DFT results

Formula, Symmetry, Case, measured, Method, Result
Zr₉Be₈PbSi₈Bi, P3m1, -, -, r2SCAN, flatness of the minimum-surface-energy crystal shape 6.31; proportion of the equilibrium particle surface occupied by the dominant facet type 76 %; average surface energy γ_avg of the Wulff particle 0.75 J/m²
Ba₃O₁₄, Amm2, -, -, r2SCAN+rVV10, largest atomic magnetic moment 0.53 μB
MoTaRbSe₄, Pmm2, "neutral V(Se), Se-rich", -, r2SCAN+rVV10, defect formation energy 3.22 eV
SnCu₃, P4/nmm, -, "SnCu3 (Cmcm): volume 14.29 Å³/atom (293 K, diffraction)", r2SCAN, V/N 15.6 Å³/atom
Ga₂BeSiN₄, Pna2₁, -, -, r2SCAN, formation energy from the elements -1.00 eV atom⁻¹
InMg₂N, P6₃/mmc, -, -, r2SCAN, V/N 18.0 Å³/atom
YIn2B3O9, C2/c, -, -, HSE06, formation energy from the elements -2.44 eV atom⁻¹
Bi12AuTa3O28, P1, (001) surface, -, r2SCAN, specific surface energy 0.59 J/m²
Zn₁₀Pt₁₅Mg₂₄, R3m, -, -, r2SCAN, V/N 17.1 Å³/atom
SnCd₂GeN₄, Pmn2₁, -, -, r2SCAN, compression modulus 145 GPa
WO3, Pnma, -, WO3 (P21/c): bulk modulus 27 GPa, r2SCAN+rVV10, compression modulus 78 GPa
InYO₃, P6₃cm, -, -, r2SCAN, density ρ 5.97 g/cm³; energy relative to the most stable decomposition products 4 meV/atom; E_coh per atom 5.85 eV atom⁻¹
Zr3TiWMnGe3, Immm, -, -, r2SCAN, magnetization M 0.02 μB per atom
In₃ScP₄(202̄3) surface, P6₃mc, -, -, r2SCAN+rVV10, specific surface energy 0.94 J/m²
Mg3CdV4F16, Cmm2, -, -, r2SCAN+U, rigidity modulus 36 GPa; Young modulus 96 GPa
NiLaO₃, R3̄, -, -, r2SCAN, average surface energy γ_avg of the Wulff particle 1.20 J/m²; proportion of the equilibrium particle surface occupied by the dominant facet type 39 %; flatness of the minimum-surface-energy crystal shape 1; elongation of the crystal's equilibrium form 1.19; particle sphericity from the Wulff construction 0.95; formation energy ΔEf for a 5 nm crystallite -2.330 eV atom⁻¹